DFT results

[PET-OMat-S (machine-learned potential)] Zn₁₂MoCr₂ in I4/m: volume per atom = 14.9 Å^3/atom
[r2SCAN meta-GGA] IrIn2 in Fddd, -3% biaxial strain in the (001) plane: volume per atom = 19.3 Å^3/atom
[rMS-RPBEl] CuAu-ordered copper indium disulfide in P4̄m2: volume per atom = 21.7 Å^3/atom [measured: CuInS2 (I-42d): volume 21.04 Å³/atom (diffraction)]
[DFT (PBEsol)] α-elemental boron, uniaxial strain ∥ [112̄0]: +1.6%: volume per atom = 7.2 Å^3/atom [measured: unstrained B (R-3m): volume 7.32 Å³/atom (diffraction)]
[DFT (PBEsol)] trimanganese dinitride in I4/mmm, uniaxial strain ∥ [001]: -1.5% (remark: not the ground state): volume per atom = 9.2 Å^3/atom
[DFT (PBEsol)] MgSbAlTe₄ in I4̄: volume per atom = 33.2 Å^3/atom
[rVV10] C₁₀H₆Tl₂F₄N₄ in C2/m: volume per atom = 12.4 Å^3/atom
[HSE06 hybrid DFT] Mo4Mn5CrNi2 in C2/m: volume per atom = 12.0 Å^3/atom